Simulation summary

crystal; symmetry; system; method; calculated band gap [eV]; lab value
1T-TaS2; -; uniaxially strained by -0.5% along [1-100]; LDA; 0.00; -
Cd3Hg3Be5ZnS12; P31m; -4.5% (0001) biaxial strain; HSE06@PBE; 1.32; -
MnFePtCo5; Pmmm; -; PBE; 0.00; -
monoclinic AlNbO4; C2/m; -3% (001) biaxial strain; HSEsol; 5.14; -
BaCaTi2O6; Fm-3m; -0.75% biaxial strain in the (111) plane; r2SCAN; 2.24; -
ScVAs3I3; Pm; -1.2% biaxial strain in the (001) plane; LDA; 0.00; -
cubic perovskite BaZrO3; -; -; GW (G0W0@PBEsol); 4.73; band gap 5.0 eV (perovskite, powder, optical spectroscopy)
InGa5PAs5; Cm; -; r2SCAN; 0.53; -
Cd2Zn8S8TeSe; Pm; -; HSE06@PBE; 1.56; -
In3Al2As5; R3m; -; optB86b-vdW; 0.18; -
Sn6S5Se; P2/m; on the lattice of Pb6S5Se; r2SCAN; 0.00; -
LaAlH6; R-3m; -; HSE06; 3.44; -
WSTe; Pm; -; GW (G0W0@PBE); 0.97; -
4H-ZnS; -; (0001)-plane biaxial strain: +1.6%, cell clamped out of plane; r²SCAN+rVV10; 2.39; unstrained ZnS (4H, P63mc): band gap 3.85 eV
KBe2BO3F2; R-3c; -; LDA; 5.91; KBe2BO3F2 (R32): optical gap 9.7 eV (7 K, lowest)
BiSb3Te6; -; sheet, +1.5% biaxial strain in its plane; PBE+D3(BJ); 0.66; -